Calculated properties

Formula, Symmetry, Case, experiment, Functional, Remark, Result
trigonal Pb3S2Se, P-3m1, -, -, PET-OMAD-S (machine-learned potential), without LO-TO splitting, highest Γ-point phonon frequency 205 1/cm
YCoGa5, P4/mmm, -, -, DFT-LDA, doubtful: it includes the strain energy of another functional's geometry, ΔEf -0.52 eV per atom
trigonal CdSSeZn, P3m1, -2.4% [0001] uniaxial strain, -, PET-OMat-S (machine-learned potential), without LO-TO splitting, highest Γ-point phonon frequency 271 1/cm
BaTiO3, Amm2, -, highest zone-centre phonon 532 cm⁻¹ (Raman scattering), GGA-PBEsol, without LO-TO splitting, highest Γ-point phonon frequency 520 1/cm
AlB7N6P2, Cm, at 1.5 GPa, -, PBE+D4, -, directional harmonic mean hole mass ⟨1/mh*⟩⁻¹ 0.423 m₀
cubic Ba2FeO6W, Fm-3m, +2% equibiaxial strain in (001), "unstrained Ba2FeO6W (I4/m): ordered moment 3.49 μB (for Fe, 10 K, neutron powder diffraction)", r2SCAN+rVV10, -, density of states within about 0.2 eV of the Fermi energy 0.237 states/eV per atom; spin polarization near EF -100 %; max. atomic spin moment ms 3.773 μ_B
hexagonal InSn, P6_3/mmc, -, -, MS2, -, density of states within about 0.2 eV of the Fermi energy 0.516 states/eV per atom
monoclinic H2OSn2, C2/m, -1.5% equibiaxial strain in (010), -, DFT-LDA, -, energy relative to the unstrained structure 1.835 meV per atom; mean in-plane normal stress in the tension-positive convention -1.390 GPa
trigonal AgOSSb, P3m1, -, -, GGA-PBEsol, -, directional harmonic mean hole mass ⟨1/mh*⟩⁻¹ 0.766 m₀
hexagonal In2SSe, P6_3mc, 4 GPa, -, PBEsol+D3, -, atomic volume 24.8 Å³/atom
Hf3ZrTi4Si8, Pm, -, -, PET-OMat-S (machine-learned potential), -, softest optical mode frequency at q = 0 (negative if unstable) 95.51 1/cm
tetragonal CN2Ti3, I4/mmm, -, -, DFT-LDA, -, density of states within about 0.2 eV of the Fermi energy 0.343 states/eV per atom
cubic AlB3P4, P-43m, -, -, GFN1-xTB (tight binding), -, GH 76.59 GPa; Young's modulus E in the Hill approximation 190.5 GPa; stiffness matrix element C11 206.9 GPa; stiffness matrix element C12 82.23 GPa; stiffness matrix element C44 87.89 GPa
cubic CN3Zr4, Pm-3m, -, -, DFT-LDA, -, ΔEf -1.97 eV per atom
cubic perovskite strontium ferrate(IV), -, -, -, GGA-PBEsol, -, atomic volume 10.9 Å³/atom
tetragonal NbO4Ti, I-4m2, shear strain of +1.12% between the [100] and [001] directions, -, MACE-MPA-0 (machine-learned potential), -, energy relative to the unstrained structure 0.181 meV per atom; τ 0.430 GPa